First-principles data

Compound; Symmetry; Method; Result; expt.
LaScO3 (lanthanum scandate); R-3c; DFT-HSE06; "electronic permittivity 4.35; refractive index 2.08; birefringence 0.085; reflectance below the gap 0.124; electronic polarisability 8.37 Å³ per formula unit"; LaScO3 (Pnma): refractive index = 2.15 (film, ellipsometry at 400 nm)
GdP5; P21/m; DFT-HSE06; "electronic permittivity 10.4; refractive index 3.23; birefringence 0.186; reflectance below the gap 0.278; electronic polarisability 22.5 Å³ per formula unit"; -
GeV3O9; Cc; r2SCAN+U and HSE06; "electronic permittivity 4.14; ionic permittivity 6.59; refractive index 2.04; birefringence 0.073; reflectance below the gap 0.116; electronic polarisability 23.1 Å³ per formula unit"; -
Cs2Mg(SCN)4·2H2O; C2/c; DFT-HSE06; "electronic permittivity 2.83; refractive index 1.68; birefringence 0.168; reflectance below the gap 0.065; electronic polarisability 32.5 Å³ per formula unit"; -
TiGeTe4; Cmc21; r2SCAN and r2SCAN+rVV10; "electronic permittivity 16.9; ionic permittivity 3.81; refractive index 4.11; birefringence 0.976; reflectance below the gap 0.371; electronic polarisability 34.1 Å³ per formula unit"; -
Y5ScN6; C2/m; DFT-r2SCAN; "electronic permittivity 9.74; ionic permittivity 101; refractive index 3.12; birefringence 0.009; reflectance below the gap 0.265; electronic polarisability 30.1 Å³ per formula unit"; -
CuAlTeS; Cc; DFT-r2SCAN; "electronic permittivity 7.49; ionic permittivity 2.00; refractive index 2.74; birefringence 0.015; reflectance below the gap 0.216; electronic polarisability 14.7 Å³ per formula unit"; -
LaMnO4; P21/c; DFT-HSE06; "electronic permittivity 4.35; refractive index 2.09; birefringence 0.170; reflectance below the gap 0.124; electronic polarisability 10.3 Å³ per formula unit"; -